Na2S4SnSr (space group I-42m, No. 121) by QSGW -> calculated lowest direct band-gap energy E_dir 4.567 eV; vs measured: Na2S4SnSr (R3c): band gap 3.12 eV (powder, optical absorption edge)
AsO4Sb (space group I4_1/a, No. 88) by DD-r2SCANH -> calculated lowest direct band-gap energy E_dir 4.208 eV